Simulation summary

1. Mg₄CGe [P4/mmm, tetragonal]: SevenNet-l3i5 (machine-learned potential) minimum optical phonon frequency ω_min at the Γ point (imaginary modes negative) 91.78 1/cm
2. lithium hydroxide [P4/nmm, tetragonal], -0.8% [110] uniaxial strain: PBEsol+D3(BJ)-ATM minimum optical phonon frequency ω_min at the Γ point (imaginary modes negative) 280.3 1/cm, average high-frequency dielectric constant 2.425, zero-frequency electronic refractive index (directional average) 1.557 [expt.: unstrained LiOH (P4/nmm): refractive index = 1.464 (at 589 nm)]
3. GaAlO₃ [R3̄c, rhombohedral]: DFT (PBEsol) minimum optical phonon frequency ω_min at the Γ point (imaginary modes negative) -173.7 1/cm, average high-frequency dielectric constant 4.046, zero-frequency electronic refractive index (directional average) 2.011, n_e − n_o -0.032
4. NbAlMo [P3m1, trigonal]: MACE-MPA-0 (machine-learned potential) minimum optical phonon frequency ω_min at the Γ point (imaginary modes negative) 160.0 1/cm